DFT results

compound, symmetry, case, functional, calculated Eg [eV], measured
Ta2W2MoN5, C2, at 2 GPa, GGA-PBE, 0.00, -
HfZrO4, P-4m2, +1.6% biaxial strain in the (110) plane, GGA-PBEsol, 4.17, -
MoSe4W, "P-6m2, No. 187", -, rev-vdW-DF2, 0.76, "Mo0.5W0.5Se2 (monolayer, P63/mmc): optical gap 1.57 eV (monolayer, 300 K, photoluminescence)"
CoNaO2, "Pmmn, No. 59", uniaxial strain ∥ [001]: +2%, SCAN, 0.47, -
O2SnZn, "P4mm, No. 99", -, HSE06@PBE, 2.18, -
InAl2As3, P3m1, -, GW (G0W0 from LDA), 1.16, -
V2HfTa2C5, Immm, -0.8% biaxial strain in the (010) plane, GGA-PBEsol, 0.00, -
O8Si3Sn, "C2, No. 5", P = 9 GPa, r²SCAN, 3.92, -